Simulation summary

Task: estimate the optB88-vdW result for Mo2BC (space group Cmcm).
Answer: single-crystal elastic constant C33 550 GPa, single-crystal elastic constant C44 161 GPa and single-crystal elastic constant C66 168 GPa

Task: estimate the optB86b-vdW result for rocksalt NaBr.
Answer: single-crystal elastic constant C33 48.6 GPa, single-crystal elastic constant C44 10.1 GPa and single-crystal elastic constant C66 10.1 GPa
Measurements on it find a C44 of 9.98 GPa (300 K).

Q: What does HSEsol give for alpha-Sr3(PO4)2?
A: The single-crystal elastic constant C33 is 212 GPa, the single-crystal elastic constant C44 is 49.0 GPa and the single-crystal elastic constant C66 is 47.4 GPa.

Q: What does r²SCAN0 give for monoclinic ZrO2 (space group P21/c)?
A: The single-crystal elastic constant C33 is 267 GPa, the single-crystal elastic constant C44 is 95.8 GPa and the single-crystal elastic constant C66 is 138 GPa.

Q: What does r²SCAN+D3 give for orthorhombic BeSiN2 (space group Pna2_1, orthorhombic)?
A: The single-crystal elastic constant C33 is 553 GPa, the single-crystal elastic constant C44 is 170 GPa and the single-crystal elastic constant C66 is 198 GPa.

Q: What does rev-vdW-DF2 give for B2 TiCo?
A: The single-crystal elastic constant C33 is 244 GPa, the single-crystal elastic constant C44 is 63.3 GPa and the single-crystal elastic constant C66 is 63.3 GPa.
In experiments on it, the C44 is 68 GPa (rectangular parallelepiped resonance).

Task: estimate the PBEsol result for YAlO3 (space group Pnma).
Answer: single-crystal elastic constant C33 368 GPa, single-crystal elastic constant C44 136 GPa and single-crystal elastic constant C66 160 GPa

Q: What does HSE06+D3 give for Nb4AlC3 MAX phase?
A: The single-crystal elastic constant C33 is 413 GPa, the single-crystal elastic constant C44 is 204 GPa and the single-crystal elastic constant C66 is 180 GPa.

Q: What does r²SCAN+D4 give for ErPdSb (space group F-43m, cubic)?
A: The single-crystal elastic constant C33 is 163 GPa, the single-crystal elastic constant C44 is 55.3 GPa and the single-crystal elastic constant C66 is 55.3 GPa.

Task: estimate the revPBE result for perovskite YTiO3.
Answer: single-crystal elastic constant C33 276 GPa, single-crystal elastic constant C44 63.6 GPa and single-crystal elastic constant C66 87.6 GPa

Task: estimate the RPBE result for corundum-type V2O3 (space group R-3c).
Answer: single-crystal elastic constant C33 321 GPa, single-crystal elastic constant C44 119 GPa and single-crystal elastic constant C66 80.6 GPa
Experimentally, it has a C33 of 316 GPa (high-temperature metallic phase, 298 K) and a C44 of 80 GPa (high-temperature metallic phase, 273 K).

Q: What does revPBE+D3 give for Mn3Al2Si3O12 (space group Ia-3d, cubic) (remark: D3 may have made this false)?
A: The single-crystal elastic constant C33 is 285 GPa, the single-crystal elastic constant C44 is 83.7 GPa and the single-crystal elastic constant C66 is 83.7 GPa.
In the lab, Mn3Al2Si3O12 (Ia-3d) shows a C44 of 95.2 GPa (spessartite, garnet, single crystal, 298 K, 95 mol% spessartite).

Q: What does LDA give for pyrope (Mg3Al2Si3O12)?
A: The single-crystal elastic constant C33 is 304 GPa, the single-crystal elastic constant C44 is 91.1 GPa and the single-crystal elastic constant C66 is 91.1 GPa.
In the lab, Mg3Al2Si3O12 (Ia-3d) shows a C44 of 91.6 GPa (garnet, Brillouin scattering).

Q: What does r²SCAN+D3 give for fcc Ir (space group Fm-3m)?
A: The single-crystal elastic constant C33 is 655 GPa, the single-crystal elastic constant C44 is 289 GPa and the single-crystal elastic constant C66 is 289 GPa.
When Ir (Fm-3m) is measured, the C44 is 270 GPa (0 K).

Task: estimate the r²SCAN+rVV10 result for orthorhombic Ni2Si.
Answer: single-crystal elastic constant C33 372 GPa, single-crystal elastic constant C44 66.0 GPa and single-crystal elastic constant C66 81.3 GPa

Task: estimate the revPBE result for SmScO3 (space group Pnma).
Answer: single-crystal elastic constant C33 267 GPa, single-crystal elastic constant C44 78.0 GPa and single-crystal elastic constant C66 95.0 GPa

Q: What does r²SCAN+D3 give for bcc Fe?
A: The single-crystal elastic constant C33 is 232 GPa, the single-crystal elastic constant C44 is 102 GPa and the single-crystal elastic constant C66 is 102 GPa.
Experiment gives it a C44 of 116 GPa (α (ferrite), single crystal).

Q: What does revPBE give for diamond-cubic Ge (space group Fd-3m)?
A: The single-crystal elastic constant C33 is 99.6 GPa, the single-crystal elastic constant C44 is 54.0 GPa and the single-crystal elastic constant C66 is 54.0 GPa.
Measurements on Ge (Fd-3m) find a C44 of 67 GPa (diamond, single crystal).

Q: What does HSE06 give for α-Al2O3 (space group R-3c, rhombohedral)?
A: The single-crystal elastic constant C33 is 503 GPa, the single-crystal elastic constant C44 is 149 GPa and the single-crystal elastic constant C66 is 167 GPa.
When Al2O3 (R-3c) is measured, the C33 is 499.11 GPa (trigonal, single crystal, 300 K), the C44 is 147 GPa (corundum, single crystal, adiabatic) and the C66 is 167 GPa (trigonal, single crystal).

Task: estimate the RPBE result for NaCl-type CeS.
Answer: single-crystal elastic constant C33 195 GPa, single-crystal elastic constant C44 30.0 GPa and single-crystal elastic constant C66 30.0 GPa

Q: What does r²SCAN+D4 give for hexagonal NiS?
A: The single-crystal elastic constant C33 is 192 GPa, the single-crystal elastic constant C44 is 45.2 GPa and the single-crystal elastic constant C66 is 58.0 GPa.

Task: estimate the rVV10 result for CdSiP2 (space group I-42d).
Answer: single-crystal elastic constant C33 99.1 GPa, single-crystal elastic constant C44 52.7 GPa and single-crystal elastic constant C66 48.9 GPa

Q: What does PBEsol give for Ti2InC (space group P6_3/mmc, hexagonal)?
A: The single-crystal elastic constant C33 is 263 GPa, the single-crystal elastic constant C44 is 93.3 GPa and the single-crystal elastic constant C66 is 116 GPa.

Task: estimate the vdW-DF3-opt2 result for rock-salt BaSe (space group Fm-3m).
Answer: single-crystal elastic constant C33 94.6 GPa, single-crystal elastic constant C44 15.1 GPa and single-crystal elastic constant C66 15.1 GPa

Q: What does BEEF-vdW give for LuMnO3 (space group P6_3cm, hexagonal)?
A: The single-crystal elastic constant C33 is 311 GPa, the single-crystal elastic constant C44 is 93.2 GPa and the single-crystal elastic constant C66 is 54.8 GPa.

Task: estimate the LDA result for K2Mg(CO3)2 (space group R-3m).
Answer: single-crystal elastic constant C33 72.2 GPa, single-crystal elastic constant C44 8.0 GPa and single-crystal elastic constant C66 68.3 GPa

Q: What does optB88-vdW give for hcp Cd?
A: The single-crystal elastic constant C33 is 43.1 GPa, the single-crystal elastic constant C44 is 8.5 GPa and the single-crystal elastic constant C66 is 16.2 GPa.
Measurements on it find a C33 of 51.3 GPa (hexagonal, single crystal, 293 K, ultrasonic), a C44 of 18.5 GPa (hexagonal, single crystal, 293 K, isothermal) and a C66 of 37.4 GPa (hcp, single crystal, 298 K).

Q: What does rev-vdW-DF2 give for tetragonal PbWO4?
A: The single-crystal elastic constant C33 is 93.2 GPa, the single-crystal elastic constant C44 is 25.3 GPa and the single-crystal elastic constant C66 is 40.6 GPa.

Q: What does AM05 give for KTP-type RbTiO(PO4)?
A: The single-crystal elastic constant C33 is 155 GPa, the single-crystal elastic constant C44 is 53.5 GPa and the single-crystal elastic constant C66 is 43.8 GPa.

Task: estimate the r²SCANh result for C49 ZrSi2 (remark: perhaps far from converged in the k-mesh).
Answer: single-crystal elastic constant C33 312 GPa, single-crystal elastic constant C44 114 GPa and single-crystal elastic constant C66 119 GPa

Task: estimate the HSE06+D3 result for Ti2GeC MAX phase.
Answer: single-crystal elastic constant C33 362 GPa, single-crystal elastic constant C44 160 GPa and single-crystal elastic constant C66 130 GPa

Q: What does LDA give for beta-LiGaO2?
A: The single-crystal elastic constant C33 is 165 GPa, the single-crystal elastic constant C44 is 51.4 GPa and the single-crystal elastic constant C66 is 51.8 GPa.